| compound | space group | case | method | remark | result | lab value |
|---|---|---|---|---|---|---|
| Co5PbGe | P4/mmm | - | MACE-MPA-0 (machine-learned potential) | - | elastic constant C44 26.86 GPa; Hill-averaged Poisson ratio 0.440; longitudinal sound speed in the polycrystalline material 4.226 km s⁻¹; S-wave velocity of the polycrystalline material 1.381 km s⁻¹; Debye temperature from elastic constants 195.2 K | - |
| TlBi₂ | P6/mmm, hexagonal | - | SevenNet-0 (machine-learned potential) | - | elastic constant C44 4.49 GPa; Hill-averaged Poisson ratio 0.414; longitudinal sound speed in the polycrystalline material 2.011 km s⁻¹; S-wave velocity of the polycrystalline material 0.768 km s⁻¹; Debye temperature from elastic constants 81.27 K | Debye temperature 104 K (hexagonal AlB2-type, ceramic, calorimetric, relaxation calorimetry) |
| Sr₂IrPt₃In₄ | P4̄m2, tetragonal | - | PET-OMAD-S (machine-learned potential) | - | elastic constant C44 7.31 GPa; Hill-averaged Poisson ratio 0.433; longitudinal sound speed in the polycrystalline material 3.195 km s⁻¹; S-wave velocity of the polycrystalline material 1.097 km s⁻¹; Debye temperature from elastic constants 131.7 K | - |
| CSe₂ | Pa3̄, cubic | - | r2SCAN+D3(BJ) | - | elastic constant C44 4.11 GPa; Hill-averaged Poisson ratio 0.295 | - |
| Ga4BNP4 | R3m | - | MACE-MPA-0 (machine-learned potential) | - | elastic constant C44 36.47 GPa; Hill-averaged Poisson ratio 0.301; Vickers hardness predicted by an empirical model 5.862 GPa; longitudinal sound speed in the polycrystalline material 5.750 km s⁻¹; S-wave velocity of the polycrystalline material 3.067 km s⁻¹; Debye temperature from elastic constants 395.1 K | - |
| Ru₃RhCo₃ | R3m, rhombohedral | - | MACE-MPA-0 (machine-learned potential) | - | elastic constant C44 125.5 GPa; Hill-averaged Poisson ratio 0.266; longitudinal sound speed in the polycrystalline material 6.420 km s⁻¹; S-wave velocity of the polycrystalline material 3.627 km s⁻¹; Debye temperature from elastic constants 512.4 K | - |
| Nb₂MoNi | Fm3̄m, cubic | - | DFT-HSE06 | doubtful: the cells may be in different spin or electronic states, so their differences needn't come from the stated change | elastic constant C44 74.06 GPa | - |
| LiGeBiTe₃ | P3m1, trigonal | - | MACE-MPA-0 (machine-learned potential) | - | elastic constant C44 8.67 GPa; Hill-averaged Poisson ratio 0.297; longitudinal sound speed in the polycrystalline material 2.643 km s⁻¹; S-wave velocity of the polycrystalline material 1.419 km s⁻¹; Debye temperature from elastic constants 152.9 K | - |
| Ca2Pd3Ga | R-3m | - | SevenNet-l3i5 (machine-learned potential) | - | elastic constant C44 16.11 GPa; Hill-averaged Poisson ratio 0.363; longitudinal sound speed in the polycrystalline material 4.193 km s⁻¹; S-wave velocity of the polycrystalline material 1.946 km s⁻¹; Debye temperature from elastic constants 242.8 K | - |
| InAs | P6₃mc, hexagonal | at the lattice parameters of InSb | DFT-PBEsol | - | elastic constant C44 18.59 GPa; Hill-averaged Poisson ratio 0.064; longitudinal sound speed in the polycrystalline material 3.128 km s⁻¹; S-wave velocity of the polycrystalline material 2.135 km s⁻¹; Debye temperature from elastic constants 212.5 K | unstrained InAs (F-43m): Poisson's ratio 0.3, longitudinal speed of sound 4.35 km/s, transverse speed of sound 2.35 km/s, Debye temperature 250 K |
| Ga₄B₃As₇ | R3, rhombohedral | - | MACE-MPA-0 (machine-learned potential) | - | elastic constant C44 35.64 GPa; Hill-averaged Poisson ratio 0.280; Vickers hardness predicted by an empirical model 5.952 GPa; longitudinal sound speed in the polycrystalline material 4.977 km s⁻¹; S-wave velocity of the polycrystalline material 2.750 km s⁻¹; Debye temperature from elastic constants 341.8 K | - |
| Nb₂MoCo | P4/mmm, tetragonal | - | MACE-MPA-0 (machine-learned potential) | - | elastic constant C44 45.06 GPa; Hill-averaged Poisson ratio 0.367; longitudinal sound speed in the polycrystalline material 5.623 km s⁻¹; S-wave velocity of the polycrystalline material 2.579 km s⁻¹; Debye temperature from elastic constants 345.7 K | - |
| Y₂Pt₂In | P4/mbm, tetragonal | - | SevenNet-0 (machine-learned potential) | - | elastic constant C44 30.46 GPa; Hill-averaged Poisson ratio 0.383; longitudinal sound speed in the polycrystalline material 3.611 km s⁻¹; S-wave velocity of the polycrystalline material 1.570 km s⁻¹; Debye temperature from elastic constants 187.1 K | - |
| ZnIn₂GeO₆ | P6̄m2, hexagonal | - | MACE-MPA-0 (machine-learned potential) | - | elastic constant C44 56.66 GPa; Hill-averaged Poisson ratio 0.343; longitudinal sound speed in the polycrystalline material 5.207 km s⁻¹; S-wave velocity of the polycrystalline material 2.548 km s⁻¹; Debye temperature from elastic constants 367.2 K | - |
| Rh₂CuAl₃ | P4/mmm, tetragonal | - | SevenNet-l3i5 (machine-learned potential) | - | elastic constant C44 70.51 GPa; Hill-averaged Poisson ratio 0.427; longitudinal sound speed in the polycrystalline material 5.339 km s⁻¹; S-wave velocity of the polycrystalline material 1.910 km s⁻¹; Debye temperature from elastic constants 271.6 K | - |
| Ir2Ni4Ga2C | P4/mmm | - | MACE-MPA-0 (machine-learned potential) | - | elastic constant C44 74.41 GPa; Hill-averaged Poisson ratio 0.348; longitudinal sound speed in the polycrystalline material 4.841 km s⁻¹; S-wave velocity of the polycrystalline material 2.339 km s⁻¹; Debye temperature from elastic constants 341.7 K | - |
| MgPd₄Pt₄ | I4/mmm, tetragonal | - | EAM (force field) | - | elastic constant C44 74.98 GPa; Hill-averaged Poisson ratio 0.390; longitudinal sound speed in the polycrystalline material 4.436 km s⁻¹; S-wave velocity of the polycrystalline material 1.881 km s⁻¹; Debye temperature from elastic constants 256.4 K | - |
| Ta₂VFe₃ | P6₃/mmc, hexagonal | - | MACE-MPA-0 (machine-learned potential) | - | elastic constant C44 46.88 GPa; Hill-averaged Poisson ratio 0.342; longitudinal sound speed in the polycrystalline material 4.990 km s⁻¹; S-wave velocity of the polycrystalline material 2.445 km s⁻¹; Debye temperature from elastic constants 342.6 K | - |
| Cs2Lu2Bi2S | I4/mmm | - | PET-OMat-S (machine-learned potential) | - | elastic constant C44 6.35 GPa; Hill-averaged Poisson ratio 0.243; longitudinal sound speed in the polycrystalline material 2.585 km s⁻¹; S-wave velocity of the polycrystalline material 1.506 km s⁻¹; Debye temperature from elastic constants 147.2 K | - |
| Fe₅RhPd₂ | I4/mmm, tetragonal | - | MACE-MPA-0 (machine-learned potential) | - | elastic constant C44 98.18 GPa; Hill-averaged Poisson ratio 0.358; longitudinal sound speed in the polycrystalline material 5.104 km s⁻¹; S-wave velocity of the polycrystalline material 2.398 km s⁻¹; Debye temperature from elastic constants 337.9 K | - |
| joséite-B (Bi₄Te₂S) | - | at the lattice parameters of Sb₄Te₂S | rVV10 | - | elastic constant C44 35.49 GPa; Hill-averaged Poisson ratio 0.313 | - |
| HgIrF₆ | R3̄, rhombohedral | - | SevenNet-0 (machine-learned potential) | - | elastic constant C44 12.97 GPa; Hill-averaged Poisson ratio 0.256; longitudinal sound speed in the polycrystalline material 1.794 km s⁻¹; S-wave velocity of the polycrystalline material 1.028 km s⁻¹; Debye temperature from elastic constants 137.1 K | - |
| MnCoPd₂Pt₈ | I4mm, tetragonal | - | MACE-MPA-0 (machine-learned potential) | - | elastic constant C44 80.65 GPa; Hill-averaged Poisson ratio 0.364; longitudinal sound speed in the polycrystalline material 4.230 km s⁻¹; S-wave velocity of the polycrystalline material 1.956 km s⁻¹; Debye temperature from elastic constants 264.9 K | - |
| MoPd₂Cu | Fmmm, orthorhombic | - | MACE-MPA-0 (machine-learned potential) | - | elastic constant C44 100.7 GPa; maximum zone-centre vibrational frequency of the computational cell 204.4 1/cm; Hill-averaged Poisson ratio 0.312; longitudinal sound speed in the polycrystalline material 5.270 km s⁻¹; S-wave velocity of the polycrystalline material 2.753 km s⁻¹; Debye temperature from elastic constants 376.2 K | - |